Computed values

- tetragonal Fe2CoO2F4 (P4_2/mnm, no. 136): r²SCAN+U crystallographic density Dx 4.60 g/cm^3, formation energy with respect to competing phases 42 meV atom⁻¹
- cubic Rh4Mn5Te4 (P-43m, no. 215): r²SCAN+rVV10 (remark: the magnetic order is undecided) magnetic moment 1.02 Bohr magnetons per atom
- tetragonal Ga4Ti3 (I4/mmm, no. 139): r2SCAN magnetic moment 0.00 Bohr magnetons per atom
- hexagonal ThRb2F6 (P-62m, no. 189): r²SCAN0 volume 17.1 Å³ per atom; vs measured: volume = 17.29 Å³/atom (diffraction)